compound, symmetry, case, theory, result, measured
CaNb2S6, #12, uniaxially strained by -2% along [100], HSE, a-axis length 11.69 angstrom; unit-cell parameter b 4.628 angstrom; lattice parameter c 8.834 angstrom; calculated density 3.189 g/cm³; average distance from each atom to its closest neighbor 2.352 angstrom; minimum distance from Nb to its nearest neighbors 2.243 angstrom, -
blue gold (AuIn2), -, -, r²SCAN, a-axis length 6.575 angstrom; calculated density 9.967 g/cm³; average distance from each atom to its closest neighbor 2.847 angstrom; minimum distance from In to its nearest neighbors 2.847 angstrom; maximum first-shell In–neighbour separation r_max 2.847 angstrom, "a = 6.502 Å (fluorite), density = 10.3 g/cm³"
LiLuS2, #166, "biaxial ε∥ = -1.5%, (0001) plane", HSE, a-axis length 3.769 angstrom; lattice parameter c 18.56 angstrom; calculated density 5.369 g/cm³; average distance from each atom to its closest neighbor 2.667 angstrom; minimum distance from Lu to its nearest neighbors 2.665 angstrom; maximum first-shell Lu–neighbour separation r_max 2.665 angstrom, "unstrained LiLuS2 (α-NaFeO2 type, R-3m): a = 3.813, c = 18.41 Å (X-ray diffraction)"
C8H6N2O2S4, #2, at 1.5 gigapascals, HSE06+D3, a-axis length 4.645 angstrom; unit-cell parameter b 5.385 angstrom; lattice parameter c 10.33 angstrom; calculated density 1.901 g/cm³; average distance from each atom to its closest neighbor 1.291 angstrom; minimum distance from S to its nearest neighbors 1.627 angstrom, "C8H6N2O2S4 (P-1): a = 4.733, b = 5.627, c = 10.879 Å (single crystal, 298 K, single-crystal X-ray diffraction, on the paper's own axes)"
C28H22O2S4, #14, -, r2SCAN+D3(BJ), a-axis length 10.67 angstrom; unit-cell parameter b 5.437 angstrom; lattice parameter c 20.58 angstrom; calculated density 1.459 g/cm³; average distance from each atom to its closest neighbor 1.192 angstrom; β (conventional cell) 98.58 deg, "a = 10.771, b = 5.514, c = 20.877 Å (single crystal, 293 K, single-crystal X-ray diffraction, on the paper's own axes)"
AsO2, #53, at 3 gigapascals, r2SCAN+D3(BJ), a-axis length 5.939 angstrom; unit-cell parameter b 4.867 angstrom; lattice parameter c 5.154 angstrom; calculated density 4.766 g/cm³; average distance from each atom to its closest neighbor 1.781 angstrom; minimum distance from As to its nearest neighbors 1.774 angstrom, -
SnGe7SeTe7, #8, -, r²SCAN, a-axis length 15.02 angstrom; unit-cell parameter b 4.191 angstrom; lattice parameter c 14.52 angstrom; calculated density 5.883 g/cm³; average distance from each atom to its closest neighbor 2.781 angstrom; β (conventional cell) 98.92 deg, -
Sc3Ti5N8, #166, uniaxially strained by -1% along [1-100], r²SCAN, a-axis length 6.073 angstrom; lattice parameter c 15.07 angstrom; calculated density 5.002 g/cm³; average distance from each atom to its closest neighbor 2.135 angstrom; minimum distance from Sc to its nearest neighbors 2.193 angstrom; maximum first-shell Sc–neighbour separation r_max 2.208 angstrom, -
Ge3SnSe2Te2, #99, -, HSE, a-axis length 4.175 angstrom; lattice parameter c 12.04 angstrom; calculated density 5.933 g/cm³; average distance from each atom to its closest neighbor 2.715 angstrom; minimum distance from Sn to its nearest neighbors 2.965 angstrom; maximum first-shell Sn–neighbour separation r_max 3.146 angstrom, -
TaRhAuZn, #119, -, GGA-PBEsol, a-axis length 3.943 angstrom; lattice parameter c 7.783 angstrom; calculated density 14.99 g/cm³; average distance from each atom to its closest neighbor 2.770 angstrom, -
In2F3, C2/m, +0.75% biaxial strain in the (001) plane, HSE, a-axis length 15.80 angstrom; unit-cell parameter b 4.345 angstrom; lattice parameter c 5.959 angstrom; calculated density 5.051 g/cm³; average distance from each atom to its closest neighbor 2.224 angstrom; minimum distance from F to its nearest neighbors 2.153 angstrom, -
Ag2Bi2ZrO4Se2, #139, "biaxial ε∥ = +0.75%, (001) plane", r²SCAN, a-axis length 3.861 angstrom; lattice parameter c 24.77 angstrom; calculated density 8.516 g/cm³; average distance from each atom to its closest neighbor 2.465 angstrom; minimum distance from O to its nearest neighbors 2.292 angstrom; maximum first-shell O–neighbour separation r_max 2.730 angstrom, -